Computed values

LaCo2Ge2 (I4/mmm, tetragonal) | r²SCAN+SOC | volume 17.0 Å³ per atom
BaLuO6I (P312, trigonal), +1% (0001) biaxial strain | BLYP | volume 18.1 Å³ per atom
PdAuAgIn (I-4m2, tetragonal), -3.6% (100) biaxial strain | PBEsol | volume 16.6 Å³ per atom
CaMgZnAl (F-43m, cubic), at 6 GPa | PBEsol | volume 18.5 Å³ per atom
marcasite-type OsN2 | SCAN+rVV10 | volume 9.0 Å³ per atom
AgSiP (R3m, rhombohedral) | PET-OMat-S+D3(BJ) (machine-learned potential) | volume 20.0 Å³ per atom
KAuSe2 (P4/mbm, tetragonal), -3% (100) biaxial strain | optB88-vdW | volume 26.5 Å³ per atom; vs experiment: unstrained KAuSe2 (P4/mbm): volume 27.16 Å³/atom (diffraction)
Ca3MnC4 (C2/m, monoclinic) | MACE-MPA-0 (machine-learned potential) | volume 16.2 Å³ per atom
Ga4BAs5 (R3m, rhombohedral), under uniaxial strain of +1% in the [11-20] direction | r2SCAN | volume 21.1 Å³ per atom
CsRbAu2Cl2F4 (Cm, monoclinic) | PBEsol | volume 25.7 Å³ per atom
Sc3ZnC (Pm-3m, cubic) | PBEsol | volume 17.7 Å³ per atom
1T-VSe2, +0.8% (0001) biaxial strain | LDA | volume 18.7 Å³ per atom
chalcopyrite ZnSnAs2 (I-42d) | PBE0 | volume 25.4 Å³ per atom; vs experiment: volume 25.04 Å³/atom (diffraction)
Ge4SF6 (R3), at 1.5 GPa | SevenNet-l3i5+D3(BJ) (machine-learned potential) | volume 16.7 Å³ per atom
Pt7Ni (Fm-3m, cubic) | EAM (force field) | volume 14.5 Å³ per atom
K2SBr6 (Fm-3m, cubic) | r2SCAN | volume 30.7 Å³ per atom
AgAt (F-43m, cubic) | r2SCAN | volume 38.7 Å³ per atom
BeS (P4_2/mnm, tetragonal), +4.5% (001) biaxial strain | PET-MAD-S 1.6 (machine-learned potential) | volume 16.1 Å³ per atom
LiAgBiAsO6 (R3) | sX-LDA | volume 12.3 Å³ per atom
CaGd2InS (P4/mmm, tetragonal) | PBEsol (remark: not the ground state) | volume 28.0 Å³ per atom
B3P2Bi (P3m1) | PET-OMAD-S (machine-learned potential) | volume 14.2 Å³ per atom
AlBN2 (Pm), at 10 GPa | rev-vdW-DF2 | volume 7.9 Å³ per atom
Nb2Pt3 (Immm, orthorhombic) | PBEsol | volume 15.7 Å³ per atom
Sn3Ge2Se10 (P-3m1, trigonal) | r²SCAN+rVV10 (remark: doubtful: it relaxed to a cell whose proportions differ from the given one's by over 8%) | volume 24.9 Å³ per atom